When LuInGa2O6 (P-3m1) is calculated with SevenNet-0+D3(BJ) (machine-learned potential), the elastic constant C44 is 87.83 GPa, the Poisson's ratio (Hill average) is 0.324, the longitudinal speed of sound in a polycrystal is 5.964 km/s, the transverse speed of sound in a polycrystal is 3.043 km/s and the elastic Debye temperature is 445.2 K. We ran PBEsol on Zn3SnO4 (P4/mmm) and found that its volume is 11.6 Å³/atom. We ran WC on ZnCdTe2 (R3m) (biaxial ε_∥ = -3.6%, (0001) plane) and found that its electron effective mass is 0.05 m_e. We ran PBEsol on ZnS (P63mc) (+0.8% biaxial strain in the (0001) plane) and found that its volume is 19.4 Å³/atom. Experimentally, unstrained ZnS (16-layer polytype, P63mc) has a volume of 19.78 Å³/atom (diffraction). When VCo3Si8 (Cmmm) is calculated with PBE, the formation energy is -0.26 eV/atom. When Ge3N4 (I-43d) is calculated with r2SCAN+D3(BJ) (remark: doubtful: it includes the strain energy of another functional's geometry), the formation energy is -0.16 eV/atom. In experiments on Ge3N4 (phase not stated), the formation enthalpy is -61.9 kJ/mol (298 K). When α-silicon nitride is calculated with HSE06@PBE, the computed band gap is 6.10 eV. In the lab, it shows an optical gap of 5.6 eV (powder, diffuse reflectance edge). When TaPb2LuO6 (R3) is calculated with PBE, the formation energy is -2.30 eV/atom.